First-principles data

MnFe3N4 (Amm2) by GGA-PBEsol → density of electronic states g(E) within roughly 0.4 eV on either side of the Fermi level 0.775 states/eV per atom, ΔE relative to the I-42m configuration -1.794 meV atom⁻¹
CoNi3Si8 (Cmmm), ε_biax = +0.75% in the (010) plane by LDA → calculated energy gap 0.00 eV
Zn2SiSe4 (Fd-3m) by GGA-PBEsol → arithmetic mean of the Voigt and Reuss shear moduli 22.89 GPa, E_Hill 62.31 GPa, elastic modulus C11 90.53 GPa, elastic modulus C12 67.01 GPa, elastic modulus C44 35.66 GPa, Poisson's ratio (Voigt–Reuss–Hill average) 0.361
Be3HgZn3Te7 (R3m) by r²SCAN → hole effective mass (harmonic mean over directions) 0.384 m0
CaBi2NbO6 (R3) by HSE → density of electronic states g(E) within roughly 0.2 eV on either side of the Fermi level 0.147 states/eV per atom
CoNi4Cu3 (P2/m) by HSE → net magnetization 0.70 μB per atom
Pb3SeTe2 (Cmmm), pressure: 8 GPa by GFN1-xTB (tight binding) → V/N 23.1 Å^3/atom
inverse Heusler Fe2CoSi (F-43m), ε_biax = +2% in the (001) plane by r²SCAN → net magnetization 1.36 μB per atom [lab value: unstrained Fe2CoSi (F-43m): saturation moment per atom = 1.22 μB (polycrystal, 5 K, SQUID magnetometry at 5 T)]
Co8Pt3 (C2/m) by SevenNet-0 (machine-learned potential) → lowest zone-centre optic mode frequency (negative when imaginary) 54.72 cm⁻¹
MoZrSeTe3 (P3m1) by PBEsol+DMFT → highest long-lived on-site d-electron moment in the paramagnetic (PM) phase 0.095 μ_B, highest instantaneous on-site magnetic moment of the d electrons 1.834 μ_B, m*/m_band 1.025
TiMnCrO6 (P312), +2.4% shear deformation between [0001] and [1-100] by HSE (remark: not the ground state) → calculated energy gap 1.78 eV
Cd2TiO4 (P4_322) by HSE → calculated energy gap 3.39 eV